tetragonal Zn3P2 by WC → calculated widest gap near the Fermi level 0.408 eV, calculated gap between filled and empty levels 0.408 eV; vs expt.: band gap 1.5 eV (tetragonal, direct)
scheelite-type YVO4 by DD-r2SCANH → calculated widest gap near the Fermi level 5.136 eV, calculated gap between filled and empty levels 5.136 eV; vs expt.: YVO4 (I41/amd): band gap 3.7 eV (phosphor host, Eu activated)
MgCd2HgSe4 in I-42m, tetragonal, Ga_Mg, x_Ga = 12.5% by HSE06 → calculated widest gap near the Fermi level 1.398 eV, calculated gap between filled and empty levels 0.000 eV
AgAlO2 in I-42d, tetragonal, Ag_i (q = 0), 32-atom supercell by r2SCAN+D3(BJ)-ATM → calculated widest gap near the Fermi level 0.749 eV, calculated gap between filled and empty levels 0.000 eV; vs expt.: undoped AgAlO2 (orthorhombic β, Pna21): band gap 2.95 eV
MgHgSe2 in P21/m, monoclinic, Hg_i (q = 0), 32-atom supercell by GW (G0W0@r2SCAN) → calculated widest gap near the Fermi level 0.830 eV, calculated gap between filled and empty levels 0.830 eV
NaBaBO3 in C2/m, monoclinic, S_O (site 1 of 2), 1 out of 24 by r²SCAN → calculated widest gap near the Fermi level 4.228 eV, calculated gap between filled and empty levels 4.228 eV
hilgardite-1A (Ca2H2B5O10Cl) in P1, triclinic by r²SCAN → calculated widest gap near the Fermi level 5.779 eV, calculated gap between filled and empty levels 5.779 eV
GaBP2 in P-4m2, tetragonal, Bi_P, 1 out of 16 by HSE06 → calculated widest gap near the Fermi level 0.833 eV, calculated gap between filled and empty levels 0.833 eV
ThS2 in Fm-3m, cubic by HSE06 → calculated widest gap near the Fermi level 3.348 eV, calculated gap between filled and empty levels 3.348 eV
CaScCuSe3 in Cmcm, orthorhombic, Zn_Cu, 1 out of 6 by HSE06 → calculated widest gap near the Fermi level 1.530 eV, calculated gap between filled and empty levels 0.000 eV
In3GaSe4 in R3m, rhombohedral, Bi_Se (site 3 of 4), 1 out of 16 by r2SCAN+D3(BJ) → calculated widest gap near the Fermi level 0.435 eV, calculated gap between filled and empty levels 0.000 eV
H4MnO2Br2 in C2/m, Te substituting for Br, 1 in 8 by r²SCAN (remark: not the ground state) → calculated widest gap near the Fermi level 1.658 eV, calculated gap between filled and empty levels 0.138 eV
zinc-blende AlN, Cr_Al, 1 out of 27 by HSE06 → calculated widest gap near the Fermi level 1.626 eV, calculated gap between filled and empty levels 1.289 eV, net spin moment of the cell 3 μB, largest spin moment on one atom 2.745 μB; vs expt.: undoped AlN (zincblende, F-43m): band gap 5.4 eV (298 K)
NaBa4CuC2O10 in I-42m, tetragonal, V_Ba (q = 0), 36-atom supercell by PBEsol (remark: doubtful) → calculated widest gap near the Fermi level 2.242 eV
RbYIn2Cl6 in R3, rhombohedral, V_Cl (q = 0) (site 2 of 2), 30-atom supercell by HSE06 → calculated widest gap near the Fermi level 2.646 eV, calculated gap between filled and empty levels 1.171 eV, net spin moment of the cell 1 μB, largest spin moment on one atom 0.207 μB
CsKO2 in C2/c, neutral Cs vacancy, 32-atom cell by DSH (remark: doubtful: the cell's symmetry or starting geometry may have kept it from a lower structure) → calculated widest gap near the Fermi level 3.031 eV, calculated gap between filled and empty levels 1.100 eV, largest spin moment on one atom 0.254 μB
In2Al2As3Sb in P3m1, Ge substituting for Sb, 1 in 4 by r²SCAN → calculated widest gap near the Fermi level 0.518 eV, calculated gap between filled and empty levels 0.000 eV
Sc2S2BrI in Pmm2, orthorhombic by HSE06+D3(BJ) → calculated widest gap near the Fermi level 2.711 eV, calculated gap between filled and empty levels 2.711 eV
AgCrO3F in C2/m, monoclinic, S_O (1-fold site), 1 out of 12 by SCAN+rVV10 → calculated widest gap near the Fermi level 1.103 eV, calculated gap between filled and empty levels 1.103 eV
Sr2GeO4 in P21/c, monoclinic, Pd_Ge, 1 out of 4 by AM05 → calculated widest gap near the Fermi level 1.319 eV, calculated gap between filled and empty levels 0.432 eV
SrPdF6 in R-3, rhombohedral, V_F (q = 0), 32-atom supercell by PBE0 → calculated widest gap near the Fermi level 4.239 eV, calculated gap between filled and empty levels 4.239 eV, net spin moment of the cell 1 μB, largest spin moment on one atom 0.633 μB
brownmillerite Ca2Al2O5, Ga_Al (6-fold site), 1 out of 8 by r²SCAN → calculated widest gap near the Fermi level 4.246 eV, calculated gap between filled and empty levels 4.246 eV
Be2SnSiP4 in I-4, Ga substituting for Si, 1 in 5 by HSE06 → calculated widest gap near the Fermi level 1.563 eV, calculated gap between filled and empty levels 0.000 eV
AgCd2GaTe4 in I-42m, tetragonal, Al_Ga, 1 out of 4 by r²SCAN → calculated widest gap near the Fermi level 1.024 eV, calculated gap between filled and empty levels 1.024 eV
Cd2SeTe in Cm, monoclinic, Zn_Cd (site 3 of 4), 1 out of 16 by HSE06 → calculated widest gap near the Fermi level 1.317 eV, calculated gap between filled and empty levels 1.317 eV
RbCl3 in R-3m, Se substituting for Cl (4-fold site), 1 in 24 by DD-r2SCANH (remark: doubtful: the run may have ended in a false, metastable or unconverged electronic or spin state) → calculated widest gap near the Fermi level 3.125 eV, calculated gap between filled and empty levels 0.000 eV
MgTe in R3m, Se substituting for Te (site 1 of 3), 1 in 21 by HSE06 → calculated widest gap near the Fermi level 3.253 eV, calculated gap between filled and empty levels 3.253 eV; vs expt.: undoped MgTe (F-43m): band gap 3.5 eV (quoted in the Experimental column of Table 1)
Cd4S3Te in Pm, monoclinic by DD-RSH-CAM → calculated widest gap near the Fermi level 1.591 eV, calculated gap between filled and empty levels 1.591 eV
In2GaAlAs4 in I-42m, tetragonal, Ga_Al (q = 0), 40-atom supercell by r²SCAN → calculated widest gap near the Fermi level 0.671 eV, calculated gap between filled and empty levels 0.671 eV
Pt5S8Se2 in P-3m1, trigonal by r2SCAN+rVV10 → calculated widest gap near the Fermi level 0.547 eV, calculated gap between filled and empty levels 0.547 eV
CuSbS in Pnma, Bi substituting for Sb, 1 in 8 by HSE06 → calculated widest gap near the Fermi level 0.691 eV, calculated gap between filled and empty levels 0.691 eV
Na2MnSnSe4 in P-4, tetragonal, V_Na (q = 0) (site 1 of 2), 32-atom supercell by LDA → calculated widest gap near the Fermi level 0.792 eV, calculated gap between filled and empty levels 0.000 eV